How well do first-principles methods describe Mg2(BO3)F (Pnma)?

Volume: calculated: r2SCAN+rVV10 9.61 Å³/atom; GGA-PBEsol 9.76 Å³/atom; PBE0 9.73 Å³/atom; r²SCAN 9.69 Å³/atom | measured: 9.69 Å³/atom (diffraction)